Calculated properties

With GGA-PBEsol, we obtain for Pb2GeO4 (space group Pmc21) a volume of 17.1 Å³ per atom.

Calculations on Ru2Co5Ni (space group I4/mmm) with GGA-PBEsol yield a volume of 11.0 Å³ per atom.

Calculations on Ti6AlGa2N3 (space group C2/m) (ordered, space group C2/m, 33% unlike pairs) with PET-OMat-S (machine-learned potential) yield a volume of 13.3 Å³ per atom.

With GGA-PBEsol, we obtain for NiAu2 (space group I4/mmm) (remark: doubtful: it relaxed to a cell whose proportions differ from the given one's by over 8%) a volume of 14.8 Å³ per atom.

With HSE06, we obtain for GdAgOS (space group P4/nmm) a volume of 17.5 Å³ per atom.

With PET-OMat-S (machine-learned potential), we obtain for CrPt4NiP (space group P4/mmm) a volume of 14.6 Å³ per atom.

Calculations on brookite TiO2 (space group Pbca) (+1.5% (001) biaxial strain) with GFN1-xTB (tight binding) yield a volume of 9.8 Å³ per atom. In experiments on unstrained TiO2 (Pbca), the volume is 10.72 Å³/atom (diffraction).

Calculations on VWB4 (space group Pmmm) with HISS+SOC yield a volume of 8.1 Å³ per atom.

Calculations on MoSeTe (space group Cm) (-1% (100) biaxial strain) with r²SCAN+rVV10 yield a volume of 22.9 Å³ per atom.

Calculations on CaRh3Ge2 (space group P6/mmm) (-3% uniaxial deformation along [0001]) with GGA-PBEsol yield a volume of 16.7 Å³ per atom.

Calculations on Ga3Al2P4Sb (space group Imm2) with PET-OMAD-S (machine-learned potential) yield a volume of 21.7 Å³ per atom.

With SevenNet-l3i5 (machine-learned potential), we obtain for Ba3ZnN2O (space group P4/mmm) a volume of 22.8 Å³ per atom.

With HSE06, we obtain for SnSi4Ge4C (space group Cm) (+2.25% (100) biaxial strain) a volume of 20.6 Å³ per atom.

Calculations on MgAg2SiTeSe3 (space group Cm) with HSE06 yield a volume of 26.7 Å³ per atom.

Calculations on ordered Sn0.5625Si0.4375 (space group P3m1) with SevenNet-l3i5 (machine-learned potential) yield a volume of 28.7 Å³ per atom.

Calculations on VMoCu14 (space group Imm2) with PET-OMat-S (machine-learned potential) yield a volume of 12.4 Å³ per atom.

With EAM (force field), we obtain for Pt3CuNiAl3 (space group I4mm) (-2% biaxial strain in the (100) plane) a volume of 14.0 Å³ per atom.

Calculations on AgTi7 (space group Fm-3m) with rMS-RPBEl yield a volume of 17.4 Å³ per atom.

Calculations on Cs3AsO2S2 (space group Imm2) with GGA-PBEsol yield a volume of 31.2 Å³ per atom.

Calculations on trirutile Li2TiF6 (external pressure of 9 GPa) with GGA-PBEsol yield a volume of 9.4 Å³ per atom. Experiment gives Li2TiF6 (P42/mnm) at ambient pressure a volume of 10.64 Å³/atom (diffraction).

With HSE06, we obtain for ScPtCo2 (space group P4/mmm) a volume of 14.7 Å³ per atom.

Calculations on Sr4Cr3O10 (space group I4/mmm) (-1.6% biaxial strain in the (001) plane) with GGA-PBEsol (remark: not the ground state) yield a volume of 11.5 Å³ per atom.

With rev-vdW-DF2, we obtain for Hf2Sn3S10 (space group C2/m) a volume of 22.8 Å³ per atom.

With PET-OMAD-S (machine-learned potential), we obtain for Be2Si2P3As (space group C2) a volume of 17.0 Å³ per atom.